Formula	Symmetry	Case	expt.	Method	Remark	Result
ordered GeS0.25Se0.75	Pm, no. 6	(001) biaxial strain, ε = -1%	-	rev-vdW-DF2	-	me* 0.24 m0
Pt2Ge	P63/mmc, no. 194	-	-	DFT-LDA	-	mean density of states in a window of roughly ±0.2 eV centred on EF 0.554 states/eV per atom
zinc-blende cadmium telluride	-	-	volume = 34.01 Å³/atom (diffraction)	GGA-PBE	-	mean atomic volume 36.4 Å³ per atom
ZnCdAl4O8	F-43m	-	-	MACE-MPA-0 (machine-learned potential)	-	lowest zone-center optical phonon frequency (negative if imaginary) 152.2 cm^-1
AgBiCl4	-	atomically thin sheet, uniaxial Δa/a0 = +2%, with a the shortest lattice vector	-	DFT-LDA	-	me* 0.51 m0
arsenic(III) telluride	C2/m, no. 12	-	highest zone-centre phonon = 200 cm⁻¹ (alpha, monoclinic, powder, 300 K, Raman spectroscopy)	r²SCAN+rVV10	without LO-TO splitting	highest-frequency Γ mode without LO–TO splitting 203 cm^-1
NbMoSe3Te	-	sheet	-	optB88-vdW	doubtful	work function Φ 5.76 eV
SnGe2	P-3m1, no. 164	-	-	DFT-LDA	-	heat of formation 0.05 eV atom⁻¹
ordered Hf0.5Ti0.5O2	Pc, no. 7	-	-	GGA-PBE	doubtful	me* 2.94 m0
Si2GeO6	C222, no. 21	+2% uniaxial deformation along [100]	-	GGA-PBEsol	-	me* 0.53 m0
Ga4Al3As7	R3m, no. 160	R3m site ordering, fraction of unlike pairs = 29%	-	LAK	doubtful: it includes the strain energy of another functional's geometry	relative energy vs. the R3m ordering with 14% heteroatomic pairs 0.443 meV atom⁻¹
Ni4Bi3Sb	P-6m2	-1.5% uniaxial strain along [1-100]	-	GGA-PBEsol	-	a 4.010 Å; c-axis length 10.40 Å; ρ 11.16 g cm⁻³; ⟨dNN⟩ 2.605 Å; d_min(Sb–first shell) 2.623 Å; longest Sb bond length in the first coordination shell 2.639 Å